## LiAgMoO4 [I-4]
SevenNet-0 (machine-learned potential) results
average volume per atom: 17 A^3/atom

## Ga₃AlNSb₃ [Cm]
PBEsol results
average volume per atom: 23 A^3/atom

## Cu
MEAM (force field) results
average volume per atom: 12 A^3/atom
experiment: volume 11.81 Å³/atom (diffraction)

## HfZrNbTe₆ [P3m1], under biaxial strain of +0.8% in the (0001) plane
r2SCAN+rVV10 results
average volume per atom: 30 A^3/atom

## Cu₆BSn₂ [Fm3̄m]
r2SCAN+rVV10 results
average volume per atom: 13 A^3/atom

## Ag₅Sn [C2], under biaxial strain of -2% in the (100) plane
HSE06 results
average volume per atom: 18 A^3/atom

## VRh [P4/mmm]
OFR2 results
average volume per atom: 13 A^3/atom
experiment: volume 13.58 Å³/atom (diffraction)

## zinc blende MgTe, uniaxial strain ε = +2.4% along [110]
r2SCAN results
average volume per atom: 34 A^3/atom
experiment: unstrained MgTe (P63mc): volume 32.42 Å³/atom (diffraction)

## Ta₂AlGaB₂ [Pm]
SG4 results
average volume per atom: 12 A^3/atom

## GeSbF₅ [C2/c]
PBEsol results
average volume per atom: 19 A^3/atom

## TiOs₂Ge [Fm3̄m]
r2SCAN results
average volume per atom: 14 A^3/atom

## Ir₂Ag [I4/mmm]
PET-OMAD-S (machine-learned potential) results
average volume per atom: 15 A^3/atom